Calculations on a Pt dopant on a Ti site (PtTi) in cubic O3SrTi (substituted fraction x = 1/8) with HSE06 hybrid DFT yield a theoretical widest band gap in the vicinity of the Fermi level of 3.333 eV and a theoretical E_LUMO − E_HOMO of 3.333 eV. In experiments on undoped O3SrTi (Pm-3m), the band gap is 3.2 eV (powder, photoelectrochemical photocurrent spectrum).